Computed values

Compound; Symmetry; Case; experimental value; Theory; Remark; ω_max(Γ) [cm⁻¹]
CaTiH4; R-3m; -; -; DFT-r2SCAN; without LO-TO splitting; 1478
Hf₂Zr₂S₇Se; P3m1, No. 156; -; -; MACE-MPA-0+D3(BJ) (machine-learned potential); without LO-TO splitting; 329
CaCu₃O₄; Cmmm, No. 65; -; -; DFT-PBEsol; "doubtful; without LO-TO splitting"; 563
InSnBi; P-43m; -; -; PET-OMat-S (machine-learned potential); without LO-TO splitting; 102
SbB3P3As; Cm; -; -; PET-OMat-S (machine-learned potential); without LO-TO splitting; 858
MnAu₃; I4/mmm, No. 139; -; -; MACE-MPA-0 (machine-learned potential); "not the ground state; without LO-TO splitting"; 150
Cd₆S₂SeTe₃; P3m1, No. 156; -; -; PET-OMat-S (machine-learned potential); without LO-TO splitting; 264
KTlCdZrS₄; I222, No. 23; -; -; PET-OMat-S+D3(BJ) (machine-learned potential); without LO-TO splitting; 347
MnFe₅Ga₆; Immm, No. 71; -; -; PET-OMat-S (machine-learned potential); "not the ground state; without LO-TO splitting"; 258
Cu₅PO₄Te; P4/nmm, No. 129; -; -; r2SCAN+D4; without LO-TO splitting; 1021
TaW4MoAs6; P3m1; -; -; PET-MAD-S 1.6 (machine-learned potential); without LO-TO splitting; 323
SrTl2Se2O8; R-3m; -; -; DFT-PBEsol; without LO-TO splitting; 844
TiAu4; C2/m; -; -; PET-MAD-S 1.6 (machine-learned potential); without LO-TO splitting; 206
BNH₂; P4₃2₁2, No. 96; P = 1.5 GPa; BNH2 (P43212) at ambient pressure: highest zone-centre phonon 3442 cm⁻¹ (105 K, ATR infrared spectroscopy); HSE06+D3(BJ); without LO-TO splitting; 3647
Co₃CuAl₄; P2/m, No. 10; -; -; PET-OMat-S (machine-learned potential); without LO-TO splitting; 389
MgZnGa₄O₈; Amm2, No. 38; -; -; MACE-MPA-0+D3(BJ) (machine-learned potential); without LO-TO splitting; 668
TaW₂SiMo₂; I4/mmm, No. 139; -; -; PET-OMat-S (machine-learned potential); without LO-TO splitting; 266
Nb₃Ag₂; P6₃/mmc, No. 194; -; -; DFT-HSE06; without LO-TO splitting; 254
Co₈Ga; I4/mmm, No. 139; -; -; MACE-MPA-0 (machine-learned potential); without LO-TO splitting; 230
Co₆Pt₂SiGe₃; P3m1, No. 156; -; -; PET-OMat-S (machine-learned potential); without LO-TO splitting; 349
cubic barium silicide; -; (001)-plane biaxial strain: +1.5%, cell clamped out of plane; BaSi2 (orthorhombic, Pnma): highest zone-centre phonon 486 cm⁻¹ (film, Raman microscopy); DFT-r2SCAN; without LO-TO splitting; 334
C₆H₂₂Br₄N₂Sn; P1̄, No. 2; P = 4 GPa; -; PET-MAD-S 1.6+D3(BJ) (machine-learned potential); without LO-TO splitting; 3290
LuFeSi; P4/nmm, No. 129; -; -; PET-OMat-S (machine-learned potential); without LO-TO splitting; 381
Al₃B₃P₄As₂; P3m1, No. 156; -; -; PET-OMAD-S (machine-learned potential); without LO-TO splitting; 739